Simulation summary

Crystal; Symmetry; System; Method; Remark; Result; measured
theta-Al₂O₃; No. 12; -0.5% uniaxial strain along [010]; rigid-ion Morse (force field); -; volume per atom 9 Å^3/atom; unstrained Al2O3 (C2/m): volume 9.37 Å³/atom (diffraction)
YLuO₃; No. 156; +2% biaxial strain in the (11-20) plane; DFT-PBE; -; volume per atom 14 Å^3/atom; -
YZnSn; No. 74; on the lattice of YZnPb; revPBE; -; density of states N(E) averaged over approximately EF ± 0.2 eV 0.721 states/eV per atom; -
InGa₂PBi₂; No. 119; on the lattice of InGa2PSb2; SCAN; -; density of states N(E) averaged over approximately EF ± 0.2 eV 0.105 states/eV per atom; -
CaCu5-type GdCo₅; -; -; PBE+U; not the ground state; "density of states N(E) averaged over approximately EF ± 0.2 eV 1.561 states/eV per atom; spin polarization P close to the Fermi level -75.40 %"; -
Sr2MgCr2O7; P-421m; -; PBE+U; -; maximum local spin moment 1.980 μB; -
wurtzite ZnO; -; -0.75% biaxial strain in the (0001) plane; DFT-PBE; -; volume per atom 12 Å^3/atom; unstrained ZnO (P63mc): volume 11.90 Å³/atom (293 K, diffraction)
Mo₂Se₃Te; No. 156; -1.2% biaxial strain in the (0001) plane; SevenNet-0+D3(BJ) (machine-learned potential); -; volume per atom 21 Å^3/atom; -
trigonal Te; No. 152; -3% uniaxial strain along [1-100]; PBE+D3(BJ); without LO-TO splitting; highest optical phonon frequency at Γ 127 cm⁻¹; unstrained Te (trigonal, P3121): highest zone-centre phonon 140 cm⁻¹ (300 K, Raman scattering)
matlockite (PbFCl); -; -2.25% biaxial strain in the (001) plane; DFT-PBEsol; -; volume per atom 19 Å^3/atom; unstrained PbFCl (P4/nmm): volume 20.32 Å³/atom (diffraction)
Ba₄AlFeNb₂O₁₂; No. 38; +1.5% uniaxial strain along [010]; vdW-DF-cx; -; magnetic moment per atom 0.2 μ_B/atom; -
Tl3NbS2Se2; Fmm2; -3.6% biaxial strain in the (001) plane; DFT-PBE; -; theoretical direct gap Eg,dir 1.294 eV; -